Computed values

At the PET-OMat-S (machine-learned potential) level, Ti<sub>2</sub>CoAl<sub>3</sub> (P4/mmm, tetragonal) shows a V/N of 15 Å³/atom.
At the DFT-r2SCAN level, SrPb<sub>2</sub>SnTe<sub>4</sub> (P2/m, monoclinic) (remark: without LO-TO splitting) shows a top zone-centre optical mode of 129 1/cm.
According to DFT-HSE06, Sr<sub>2</sub>CoO<sub>2</sub>Cl<sub>2</sub> (I4/mmm, tetragonal) has a maximum spin magnetic moment on a single atom of 2.643 μ_B.
At the evGW0@r2SCAN level, HBr phase III shows a calculated minimum vertical band gap of 8.449 eV.
According to mBJ, ScTiNO2 (I212121) (on the lattice of YTiNO2) has a calculated minimum vertical band gap of 2.576 eV.
At the DFT-r2SCAN level, Zn4GaAl (Pmmm) shows a mean density of states in a window of roughly ±0.2 eV centred on E<sub>F</sub> of 0.263 states/eV per atom, an intraband plasma frequency ω<sub>p</sub> (isotropic average) of 10.32 eV and a ρ × λ (directional average) of 7.449 10⁻¹⁶ Ω m².
According to DFT-r2SCAN, PdMn7 (Fm-3m) (-2% biaxial strain in the (001) plane) (remark: doubtful) has an E(ε) − E(0) of -1.222 meV/atom and a half-trace of the in-plane stress tensor (compression negative) of 0.078 GPa.
At the DFT-r2SCAN level, Mg2In2O5 (R3m) (+1.5% uniaxial strain along [0001]) shows a mean ε<sub>trans</sub> of -0.327 %.
According to r2SCAN+D3(BJ), Y2SH4 (R-3m) has an enthalpy of formation of -1.3 eV/atom.
At the PBEsol+D3(BJ) level, SbS (P-3m1) (+0.75% shear strain between [11-20] and [0001]) shows a calculated E<sub>gap</sub> of 0.0 eV.
At the DFT-r2SCAN level, LiCaBi (P63mc) shows an enthalpy of formation of -0.8 eV/atom.
At the PBEsol on HSE06 bands with spin–orbit coupling level, gamma-P<sub>3</sub>N<sub>5</sub> (-2% [100] uniaxial strain) shows a hole mobility along the stress direction at 300 K of 17.67 cm²/(V s).
At the optB88-vdW level, BiGaSb2S6 (R3m) (remark: doubtful: it includes the strain energy of another functional's geometry) shows an enthalpy of formation of -0.4 eV/atom.
According to DFT-PBEsol, HfTi<sub>2</sub>InB (P4/mmm, tetragonal) has a basal-plane ρλ of 15.66 10⁻¹⁶ Ω m², a c-axis resistivity–mean free path product of 14.72 10⁻¹⁶ Ω m², a VRH Poisson's ratio of 0.210, a longitudinal sound speed in the polycrystalline material of 5.755 km/s, a shear sound speed (polycrystalline) of 3.485 km/s and a Debye temperature Θ<sub>D</sub> from the average sound velocity of 447.6 K.
According to WC, HfTaGe (Fmmm, orthorhombic) has a mean density of states in a window of roughly ±0.2 eV centred on E<sub>F</sub> of 0.536 states/eV per atom.
At the AM05 level, CaNiGeSi2 (I4mm) shows a calculated E<sub>gap</sub> of 0.0 eV.
At the DFT-r2SCAN level, Ca<sub>3</sub>SiF<sub>2</sub> (Cmcm, orthorhombic) (remark: doubtful) shows a hole effective mass (harmonic mean over directions) of 0.517 m₀.
At the DFT-r2SCAN level, Sr<sub>2</sub>Mg<sub>2</sub>ZnAg<sub>3</sub>Si<sub>4</sub> (Cm, monoclinic) shows a mean density of states in a window of roughly ±0.4 eV centred on E<sub>F</sub> of 0.360 states/eV per atom.
According to PBEsol+SOC, V2Mn3 (I4/mmm) (on the lattice of V2Ru3) (remark: doubtful) has a mean density of states in a window of roughly ±0.2 eV centred on E<sub>F</sub> of 0.947 states/eV per atom, a maximum spin magnetic moment on a single atom of 1.953 μ_B and a largest orbital moment magnitude on any atom of 0.020 μ_B.
According to HSEsol, CoPt4 (I4/m) has a calculated E<sub>gap</sub> of 0.0 eV.
At the DFT-HSE06 level, CaZrCl<sub>6</sub> (Fm-3m, cubic) shows an enthalpy of formation of -2.2 eV/atom.
At the PET-OMat-S (machine-learned potential) level, MnGaAl<sub>2</sub> (I4/mmm, tetragonal) shows a c<sub>44</sub> of 59.61 GPa, a VRH Poisson's ratio of 0.236, a longitudinal sound speed in the polycrystalline material of 6.191 km/s, a shear sound speed (polycrystalline) of 3.639 km/s and a Debye temperature Θ<sub>D</sub> from the average sound velocity of 495.4 K.
According to WC, CaSnO<sub>2</sub>S (P4mm, tetragonal) (remark: doubtful) has a hole effective mass (harmonic mean over directions) of 1.150 m₀.
At the PET-OMAD-S (machine-learned potential) level, BaCu<sub>4</sub>As<sub>2</sub> (Cmmm, orthorhombic) (biaxially strained by +2.4% in the (100) plane) shows a V/N of 19 Å³/atom. When unstrained BaCu4As2 (R-3m) is measured, the volume is 18.09 Å³/atom (diffraction).